crystal & space group & system & method & remark & result & observed \\
\hline
HfZrO4 & C2/m & - & r²SCAN & - & G 45 GPa; tensile modulus 125 GPa & - \\
K$_3$MoO$_5$ & No. 15 & - & r²SCAN+U & - & magnetization M 0.11 μB/atom & - \\
Ta$_2$Ru$_8$Al$_7$Ge & No. 38 & (001)-oriented surface & the study of adsorption in HSE06+D4 (starting from r²SCAN's structures) & on one of two sides that nearly tie & HSE06-D4 adsorption energy of CO -0.87 eV; hydrogen adsorption energy minus CO adsorption energy from HSE06 with the D4 dispersion correction 0.28 eV & - \\
KLa$_4$Te$_5$ & No. 166 & - & r²SCAN+rVV10 & - & crystallographic density D$_x$ 5.78 g cm⁻³; energy relative to competing phases 5 meV/atom; cohesive energy E$_c$ 4.83 eV/atom; density of states at the Fermi level 0.51 per eV per atom & - \\
Ag$_{15}$InAl$_{16}$Se$_{24}$S$_8$ & No. 1 & - & r²SCANh & - & volume 23.8 Å3/atom & - \\
InAlN$_2$ & No. 1 & - & r²SCAN+rVV10 & - & enthalpy of formation -0.87 eV/atom & - \\
Ca$_4$Ga$_4$Al$_2$O$_{12}$(O$_2$) & No. 5 & - & HSE & - & theoretical direct band gap 4.49 eV; crystallographic density D$_x$ 3.21 g cm⁻³ & - \\
Tl$_2$TeO$_6$ & No. 136 & - & GGA-PBEsol & - & crystallographic density D$_x$ 8.64 g cm⁻³; energy relative to competing phases 40 meV/atom; density of states at the Fermi level 0.07 per eV per atom & - \\
NaLiAl$_2$TiSi$_3$O$_{12}$ & No. 4 & - & r²SCAN & - & G 32 GPa; tensile modulus 83 GPa & - \\
NiMo$_{17}$S$_{36}$ & No. 38 & nonmagnetic calculation & HSE06+D3 & - & crystallographic density D$_x$ 5.26 g cm⁻³ & - \\
KHf$_5$Ta$_2$N$_8$ & No. 187 & - & r²SCAN & - & enthalpy of formation -1.59 eV/atom & - \\
CsCuZrTe3 & Cmcm & - & HSE & - & theoretical direct band gap 0.19 eV; theoretical E$_{gap}$ with SO coupling 0.00 eV & - \\
KZr2O2N & P-3m1 & - & r²SCAN & - & magnetization M 0.00 μB/atom & - \\
tetragonal strontium stannate & No. 140 & (001)-oriented surface & r²SCAN & - & E$_{surf}$ 1.30 J m⁻² & - \\
Nb$_4$WReB$_4$ & No. 83 & - & r²SCAN & - & volume 12.1 Å3/atom & - \\
thulium vanadate & No. 141 & - & HSE & 4f levels left out & theoretical energy band gap 4.47 eV & band gap = 3.7 eV (optical measurement) \\